Computed values

Within LDA, Sn$_2$OH$_2$ in C2/m (remark: doubtful: the gap is so narrow that the bands may be crossed or inverted) is found to have a calculated minimum direct band gap of 0.143 eV.
In experiments on unstrained SnO2 (rutile, P42/mnm), the band gap is 3.5 eV. Within PBEsol, rutile SnO$_2$ (+0.5% biaxial strain in the (001) plane) is found to have a calculated minimum direct band gap of 0.508 eV.
In experiments on SrTiO3 (Pm-3m), the smallest direct gap is 3.85 eV (spectroscopic ellipsometry at room temperature). cubic SrTiO$_3$ in Pm$\bar{3}$m was studied in revTPSS, where its calculated minimum direct band gap equals 2.278 eV.
Sn$_3$SiO$_8$ in Cmmm was studied in PBE0, where its calculated minimum direct band gap equals 3.777 eV.
Within PBE0@PBE, Sb$_2$SiO$_5$ in Cmc2$_1$ is found to have a calculated minimum direct band gap of 4.679 eV.
LaYAl$_2$O$_6$ in R32 (-1.5% biaxial strain in the (0001) plane) was studied in HSE06@PBE, where its calculated minimum direct band gap equals 6.615 eV.
Within PBE, PbSrZr2O6 in P4/mmm (on the lattice of PbSrTi2O6) is found to have a calculated minimum direct band gap of 3.508 eV.
Experiment gives Bi2O3 (P-421c) a band gap of 2.58 eV (β, tetragonal). Bi$_2$O$_3$ in P$\bar{4}$2$_1$c was studied in PBE+D3(BJ), where its calculated minimum direct band gap equals 1.443 eV.
Ga$_2$AlP$_2$Sb in Imm2 (-2.25% biaxial strain in the (001) plane, other dimensions held) was studied in PBEsol, where its calculated minimum direct band gap equals 0.726 eV.
AgNa4Cl5 in Immm was studied in PBE0@PBE, where its calculated minimum direct band gap equals 5.424 eV.
In$_2$AlGaS$_6$ in P1 was studied in GW (G0W0@PBE), where its calculated minimum direct band gap equals 2.696 eV.
As measured, unstrained BaHfN2 (P4/nmm) has a smallest direct gap of 2.18 eV (298 K, diffuse reflectance). Within PBE, BaHfN$_2$ in R3m (on the lattice of BaHfO2) is found to have a calculated minimum direct band gap of 2.305 eV.
In experiments on unstrained ZnS (2H, P63mc), the band gap is 3.91 eV (2 K, gap at Gamma). Within HSE06@PBE, wurtzite ZnS in P6$_3$mc (+1.5% uniaxial strain along [0001]) is found to have a calculated minimum direct band gap of 3.357 eV.
Experimentally, ScNbO4 (P2/c) has an optical gap of 4.8 eV (from a fit with excitons, not a Tauc plot, at room temperature, by diffuse reflectance, on a powder). ScNbO$_4$ in P$\bar{4}$m2 (on the lattice of YNbO4) was studied in PBEsol, where its calculated minimum direct band gap equals 2.001 eV.
In experiments on MgZnO2 (alloy, P63mc), the band gap is 4.5 eV (film). Within HSE06, MgZnO$_2$ in Pmn2$_1$ is found to have a calculated minimum direct band gap of 3.346 eV.
KLiTa2O6 in R3 (+3% uniaxial strain along [0001], other dimensions held) was studied in HSE06@PBE, where its calculated minimum direct band gap equals 4.513 eV.
Cu$_2$TiWO$_6$ in R3 was studied in HSE06, where its calculated minimum direct band gap equals 1.448 eV.
Ga$_3$B$_2$N$_5$ in I$\bar{4}$m2 was studied in PBEsol, where its calculated minimum direct band gap equals 2.926 eV.
Within PBE, Pb2MgSSe2 in Immm (+1% biaxial strain in the (010) plane) is found to have a calculated minimum direct band gap of 1.086 eV.
As measured, MgSiN2 (Pna21) has a smallest direct gap of 6.35 eV (film, optical transmittance). Within HSE06@PBE, orthorhombic MgSiN$_2$ in Pna2$_1$ (+2% uniaxial strain along [100], other dimensions held) is found to have a calculated minimum direct band gap of 5.581 eV.
Within HSE06@PBE, a 2D sheet of PdTe$_2$ (-1% biaxial strain in its plane) is found to have a calculated minimum direct band gap of 1.903 eV.
InGaAlP$_3$ in P3m1 (+1.5% shear strain between [0001] and [11-20]) was studied in GW (G0W0@PBE), where its calculated minimum direct band gap equals 1.624 eV.
A 2D sheet of In$_2$Ga$_2$SSe$_3$ (+0.75% biaxial strain in its plane) was studied in GLLB-SC, where its calculated minimum direct band gap equals 2.947 eV.
CsBiF$_4$ in R$\bar{3}$m (+2.25% shear strain between [0001] and [1-100]) was studied in r2SCAN, where its calculated minimum direct band gap equals 5.144 eV.